crystal; space group; case; method; remark; result; observed
KCsNO8I; I-4m2; uniaxial [110] strain of +1.2%; PBE; -; "total energy per atom referenced to zero strain 0.052 meV/atom; uniaxial stress (tension positive) 0.125 GPa"; -
ordered Si0.5Ge0.5; P-3m1; (0001) in-plane biaxial strain of +4.5%; PBE; -; cell volume per atom 23.8 Å3/atom; -
intermetallic IrCu3Al8; C222; +3% biaxial strain parallel to (001), zero out-of-plane strain; r2SCAN; doubtful; total energy per atom referenced to zero strain 22.29 meV/atom; -
rhombohedral Cr2Se3; R-3; -; SevenNet-l3i5 (machine-learned potential); -; cell volume per atom 20.6 Å3/atom; volume 19.49 Å³/atom (diffraction)
TaMo2N3 (tantalum molybdenum nitride); P6_3/mmc; -; LDA (VWN); doubtful: it includes the strain energy of another functional's geometry; ΔE relative to the P-6m2 configuration 0.482 meV/atom; -
InAlAsSb; Pm; +2.25% uniaxial strain along [100]; r2SCAN; doubtful: the gap is so narrow that the bands may be crossed or inverted; computed lowest direct band-gap energy E_dir 0.022 eV; -
Pb3Se2Te; P-3m1; -; GFN1-xTB (tight binding); -; lowest Γ-point phonon frequency excluding acoustic modes (imaginary reported as negative) -48.22 cm-1; -
ordered GaSn0.75Ge0.25; I-42m; at the lattice parameters of Ga4Sn3Pb; PBEsol; doubtful; electronic density of states near the Fermi level (within about 0.2 eV) 0.476 states/eV per atom; -
PtNiGe2 (platinum nickel germanide); P2_1/m; -; PBEsol; -; "cell length a 5.440 Å; unit cell dimension b 3.599 Å; c-axis lattice parameter 6.004 Å; theoretical density 11.27 g/cm³; average nearest-neighbour interatomic distance 2.390 Å; cell angle beta (conventional cell) 90.09 degrees"; -
intermetallic PdAu; R-3m; -; r2SCAN; -; mean carrier speed at the Fermi energy 5.308 10⁵ m/s; -
ScVMnOs; F-43m; -; PBE+rVV10L; doubtful; cell volume per atom 14.4 Å3/atom; -
ordered Ge1.5Si1.5N4; R3; -; PBE+D3(BJ); doubtful: it includes the strain energy of another functional's geometry; formation enthalpy -0.58 eV per atom; -